[RPBE] orthorhombic Cs4GeP4Se12 in Pca21 (remark: it relaxed far from the starting structure): lattice constant a = 16.067 Å, lattice constant b = 8.446 Å, lattice constant c = 26.213 Å; vs experiment: a = 14.327, b = 7.62, c = 24.63 Å (293 K, diffraction, on the paper's own axes)
[r2SCAN0] InZr2C MAX phase in P63/mmc: lattice constant a = 3.351 Å, lattice constant c = 14.977 Å; vs experiment: a = 3.34, c = 14.91 Å (MAX phase)
[r2SCAN+U] orthorhombic MnSO4 in Cmcm: lattice constant a = 5.285 Å, lattice constant b = 8.078 Å, lattice constant c = 6.826 Å; vs experiment: a = 5.267, b = 8.046, c = 6.848 Å (diffraction, on the paper's own axes)
[rev-vdW-DF2, under hydrostatic pressure] tetragonal MoBaO4: bulk modulus = 62 GPa; vs experiment: bulk modulus = 56 GPa (scheelite, high-pressure synchrotron powder X-ray diffraction)